First-principles data

## chalcopyrite InCuSe₂, external pressure of 2 GPa
PBEsol results
atomic volume: 23.4 Å³/atom
expt.: InCuSe2 (I-42d) at ambient pressure: volume = 24.30 Å³/atom (293 K, diffraction)

## CoNi₄Si₁₀ (cobalt nickel silicide) in I4/m, +1% (001) biaxial strain
MACE-MPA-0 (machine-learned potential) results
atomic volume: 13.4 Å³/atom